First-principles data

At the DFT-HSE06 level, Heusler Cu$_2$MnSn (noncollinear tetrahedral spin configuration) shows a highest spin magnetic moment among all atomic sites of 4.146 μ_B. As measured, Cu2MnSn (Heusler, Fm-3m) has an ordered moment of 4.1 μB (for Mn). At the DFT-r2SCAN level, V3S2Se4 (space group P3m1) (on the lattice of Mo3S2Se4) shows a highest spin magnetic moment among all atomic sites of 1.027 μ_B. At the CAM-B3LYP level, Cs$_2$MoF$_5$ (space group P4/mmm) shows a highest spin magnetic moment among all atomic sites of 2.568 μ_B. At the DFT-r2SCAN level, MoRuCo (space group P6$_3$/mmc) (cell parameters taken from TaRuCo) shows a highest spin magnetic moment among all atomic sites of 0.031 μ_B. According to DFT (LDA), calcite-type manganese(II) carbonate (uniaxial strain ε = +2% along [0001]) has a highest spin magnetic moment among all atomic sites of 4.510 μ_B. Measurements on unstrained MnCO3 (calcite, R-3c) find an ordered moment of 5 μB (for Mn). At the DFT-HSE06 level, NpIn$_3$ (space group Pm-3m) shows a highest spin magnetic moment among all atomic sites of 3.714 μ_B. As measured, it has an ordered moment of 1.5 μB (for Np, 4 K, Mössbauer spectroscopy). According to MS0, Sr$_8$RuIrO$_{12}$ (space group R-3) has a highest spin magnetic moment among all atomic sites of 1.859 μ_B. According to DFT (LDA), MoClI3 (space group P63mc) has a highest spin magnetic moment among all atomic sites of 1.399 μ_B. According to DFT-HSE06, Pb$_2$CoTeO$_6$ (space group R-3) (uniaxial strain ε = +1.2% along [0001]) has a highest spin magnetic moment among all atomic sites of 2.749 μ_B, an E$_{strained}$ − E$_{unstrained}$ of 0.899 meV/atom and a uniaxial tensile stress (negative in compression) of 1.984 GPa. In the lab, Pb2CoTeO6 (P21/c) shows an ordered moment of 2.43 μB (for Co, at 5 K, by neutron diffraction, on a powder). According to PBEsol+SOC, Cr$_2$Ga$_2$SeS$_5$ (space group Cm) (ferromagnetic configuration) has a highest spin magnetic moment among all atomic sites of 2.899 μ_B and a magnitude of the largest atomic orbital magnetic moment of 0.023 μ_B. According to DFT-r2SCAN, Ca$_4$RuO$_6$ (space group R-3c) (uniaxial strain ε = -2.4% along [0001]) has a highest spin magnetic moment among all atomic sites of 1.489 μ_B, an E$_{strained}$ − E$_{unstrained}$ of 5.775 meV/atom and a uniaxial tensile stress (negative in compression) of -6.035 GPa. According to DFT-r2SCAN, potassium manganese trifluoride (space group I4/mcm) (uniaxial strain ε = +3% along [001]) (remark: not the ground state) has a highest spin magnetic moment among all atomic sites of 4.243 μ_B. When KMnF3 (Pnma) is measured, the ordered moment is 4.8 μB (for Mn, give or take 0.2, at 10 K, by neutron diffraction, on a powder). At the DFT-HSE06 level, Ag$_2$MnGeSe$_4$ (space group I-42m) shows a highest spin magnetic moment among all atomic sites of 4.574 μ_B. At the AM05 level, K$_2$CuC$_2$O$_6$ (space group Fdd2) shows a highest spin magnetic moment among all atomic sites of 0.525 μ_B. According to DFT-r2SCAN, FeGaI$_6$ (space group Cm) (P = 2 GPa) has a highest spin magnetic moment among all atomic sites of 3.595 μ_B. At the MVS level, VOF2 (space group Imm2) (spins parallel) shows a highest spin magnetic moment among all atomic sites of 1.062 μ_B. At the DFT (LDA) level, NpGa6 (space group P4/mmm) (remark: doubtful: differences from other cells or methods may come from unequal k-meshes, smearings or other settings) shows a highest spin magnetic moment among all atomic sites of 4.741 μ_B. At the DFT-HSE06 level, K$_4$NiO$_4$ (space group C2/m) (alternating spin-up and spin-down (110) planes) shows a highest spin magnetic moment among all atomic sites of 1.020 μ_B. According to PBEsol+SOC, HoBi$_2$O$_4$I (space group P4/mmm) has a highest spin magnetic moment among all atomic sites of 3.710 μ_B and a magnitude of the largest atomic orbital magnetic moment of 3.161 μ_B. At the LDA (VWN) level, MnSe (space group P-3m1) (+2% biaxial strain in the (0001) plane) shows a highest spin magnetic moment among all atomic sites of 3.960 μ_B. At the DFT-HSE06 level, beta-BiFeO3 (space group Pnma) (at 6 GPa) (remark: not the ground state) shows a highest spin magnetic moment among all atomic sites of 4.237 μ_B. Measurements on BiFeO3 (rhombohedrally distorted perovskite, R3c) at ambient pressure find an ordered moment of 4.11 μB (single crystal, for Fe). According to DFT-PBEsol, Tl$_2$MnSnTe$_4$ (space group I-42m) ((001) in-plane biaxial strain of +2%) has a highest spin magnetic moment among all atomic sites of 3.972 μ_B, an E$_{strained}$ − E$_{unstrained}$ of 2.982 meV/atom and an average in-plane stress (σ$_{xx}$ + σ$_{yy}$)/2 (tensile > 0) of 0.844 GPa. At the DFT-r2SCAN level, CdMoF$_6$ (space group R-3) ((0001) in-plane biaxial strain of -0.8%) shows a highest spin magnetic moment among all atomic sites of 1.281 μ_B. According to vdW-DF-cx, ZnCrSi4O10 (space group P4/ncc) has a highest spin magnetic moment among all atomic sites of 3.679 μ_B. At the DFT-HSE06 level, distrontium iridium tetroxide (space group P4/mmm) ((100) in-plane biaxial strain of -3%) shows a highest spin magnetic moment among all atomic sites of 1.742 μ_B. In experiments on unstrained Sr2IrO4 (I41/acd), the ordered moment is 0.3 μB (for Ir). At the vdW-DF level, TiCo (space group Pm-3m) (uniaxial strain ε = -3.6% along [111]) (remark: doubtful) shows a highest spin magnetic moment among all atomic sites of 0.786 μ_B. At the TM level, NiLi$_2$Mn$_2$O$_6$ (space group R3) shows a highest spin magnetic moment among all atomic sites of 2.695 μ_B. According to DFT-HSE06, Tb2O3 (space group P-3m1) has a highest spin magnetic moment among all atomic sites of 5.886 μ_B. At the LDA+U level, Sr2FeO4 (space group I4/mmm) (spins up-down-up-down) shows a highest spin magnetic moment among all atomic sites of 3.487 μ_B. Experimentally, Sr2FeO4 (I4/mmm) has an ordered moment of 3.5 μB (for Fe, the largest in a cycloid that falls to 1.9 μB, at 1.8 K, by neutron diffraction, on a powder). At the HSEsol level, wolframite nickel(II) tungstate (parallel magnetic moments) shows a highest spin magnetic moment among all atomic sites of 1.690 μ_B. When NiWO4 (P2/c) is measured, the ordered moment is 2.25 μB (single crystal, for Ni, single-crystal neutron diffraction). According to DFT-PBEsol, CeAg2In (space group Fm-3m) has a highest spin magnetic moment among all atomic sites of 0.472 μ_B, an electronic DOS in a window of about ±0.4 eV centered on the Fermi energy of 2.338 states/eV per atom and an electron spin polarization in an energy window around E$_F$ of 51.16 %. When it is measured, the ordered moment is 0.97 μB (L2_1 (Heusler), for Ce, neutron diffraction). According to HSEsol, Sb$_4$MnSe$_8$ (space group R-3m) has a highest spin magnetic moment among all atomic sites of 4.294 μ_B.